DFT results

When GaN (Fm-3m) (on the lattice of AlN) is calculated with DFT (PBEsol), the calculated band gap E_g is 1.38 eV. Experimentally, unstrained GaN (2H, P63mc) has a band gap of 3.39 eV (direct).
When Al2PdZn (#225) is calculated with DFT (PBE), the wavenumber of the lowest-lying optical phonon at the Brillouin zone centre (negative if imaginary) is 78.97 1/cm.
When barium hexafluorogermanate (#166) (+1.6% isotropic strain within the (0001) plane) is calculated with DFT (PBE), the wavenumber of the lowest-lying optical phonon at the Brillouin zone centre (negative if imaginary) is 58.24 1/cm.
When La2MgGe2 (#127) is calculated with DFT (PBEsol), the calculated band gap E_g is 0.00 eV.
When SnPtS4 (P-3m1) (on the lattice of SnPtSe4) is calculated with r2SCAN+rVV10, the calculated band gap E_g is 0.61 eV.
We ran SevenNet-l3i5 (machine-learned potential) on W3Hf3Si2C4 (#156) (remark: without LO-TO splitting) and found that its ω_max(Γ) is 587 1/cm.
We ran MACE-MPA-0 (machine-learned potential) on lanthanum yttrium oxide (#164) (+1.2% isotropic strain within the (0001) plane) and found that its strain energy per atom is 3.018 meV atom⁻¹ and its mean in-plane stress (negative in compression) is 2.612 GPa.
We ran Stillinger-Weber (force field) on an isolated sheet of W2Te3S (ε_biax = -1.5% in plane) and found that its strain energy per atom is 5.430 meV atom⁻¹ and its avg. in-plane σ_2D (tension > 0) is -1.735 N/m.
When NbTaLi2O6 (#146) (ε_[0001] = -3%, uniaxial) is calculated with DFT (PBEsol), the strain averaged over the two transverse directions is 0.884 %.
When VTaN2 (#156) is calculated with r2SCAN meta-GGA, the a is 3.533 Å, the cell parameter along the c axis is 12.64 Å, the crystal density is 9.474 g/cm3 and the average nearest-neighbor distance ⟨d_NN⟩ is 2.013 Å.
When In2Pt3 (#194) is calculated with rev-vdW-DF2, the calculated band gap E_g is 0.00 eV. Measurements on it find a band gap of 0 eV (a metal, no gap).
We ran rev-vdW-DF2 on SnCuO2 (#99) (-1.5% isotropic strain within the (001) plane) and found that its a is 3.792 Å, its cell parameter along the c axis is 4.429 Å, its crystal density is 5.586 g/cm3, its average nearest-neighbor distance ⟨d_NN⟩ is 2.014 Å, its shortest bond length from Cu to its first coordination sphere is 1.934 Å and its distance from Cu to its farthest first-shell neighbor is 1.934 Å.
We ran HSE06 hybrid DFT on ScGaAl2N4 (Pm) and found that its calculated band gap E_g is 4.36 eV.
We ran SCAN on Li2SrGa2 (I4/mmm) (+2% biaxial strain in the (001) plane) and found that its calculated band gap E_g is 0.00 eV.
When BaMnAu2 (P4/mmm) (-1% biaxial strain in the (110) plane) is calculated with DFT (PBE), the net spin moment is 1.06 μ_B/atom.
We ran PBE+D3(BJ) on aluminum selenide (#164) (+2.4% axial strain along [1-100] at fixed cross-section) and found that its strain energy per atom is 4.806 meV atom⁻¹ and its longitudinal stress in uniaxial tension (+) or compression (−) is 3.007 GPa.